Computed values

| Compound | Space group | System | measured | Theory | Remark | Result |
|---|---|---|---|---|---|---|
| MgGeN2 | R-3m | - | - | GGA-PBE | - | volume 9.7 Å³ per atom |
| wurtzite SiC | - | ε_[0001] = +0.5%, uniaxial | unstrained SiC (2H, P63mc): band gap 3.3 eV | GLLB-SC | - | calculated band gap 3.82 eV |
| rock salt ZrN | - | - | volume 11.99 Å³/atom (diffraction) | optB88-vdW | - | volume 12.2 Å³ per atom |
| defect chalcopyrite Ga2CdTe4 | - | under biaxial strain of +1% in the (100) plane | unstrained Ga2CdTe4 (I-4): volume 31.32 Å³/atom (diffraction) | GGA-PBEsol | - | volume 31.7 Å³ per atom |
| Mg2PI | P3m1 | - | - | PBE+D3(BJ) | - | mean electron mass 0.20 electron masses |
| NaNbO3 | R3m | - | - | r²SCAN | doubtful | mean electron mass 0.78 electron masses |
| ScLuO3 (scandium lutetium oxide) | P3m1 | under biaxial strain of +2.4% in the (0001) plane | - | HSE | - | calculated band gap 5.35 eV |
| CrCa2O2Cl2 | I4/mmm | - | - | SevenNet-0 (machine-learned potential) | not the ground state | volume 17.4 Å³ per atom |
| Cs3AuTe | P63/mmc | - | - | r²SCAN | - | volume 63.6 Å³ per atom |
| Re2O4Cl5 | P1 | under biaxial strain of +0.75% in the (001) plane | - | r²SCAN | - | net moment 0.09 μB per atom |
| Ge5Si | P-3m1 | biaxially strained by -3% in the (0001) plane, cell otherwise fixed | - | DFT-LDA | - | lowest optical phonon at the zone centre (negative if imaginary) 40.76 cm⁻¹ |
| ZrSiC2 | P63mc | - | - | PBE0@PBE | - | calculated smallest direct gap 1.934 eV |